We ran HISS on Cu1 Ga1 S1 Te1 [I2<sub>1</sub>2<sub>1</sub>2<sub>1</sub>] and found that its bulk modulus K is 65 GPa.
We ran PBEsol on Pt3 V5 [P-4m2] and found that its bulk modulus K is 247 GPa.
We ran PBEsol on Cd2Mg2S3Se [R3m] and found that its bulk modulus K is 56 GPa.
When ordered Sn<sub>0.8</sub>Ge<sub>0.2</sub>Te [R-3m] is calculated with GAM, the bulk modulus K is 31 GPa. As measured, Sn0.8Ge0.2Te (alloy, Fm-3m) has a bulk modulus of 36.89 GPa (diamond-anvil synchrotron X-ray diffraction at room temperature).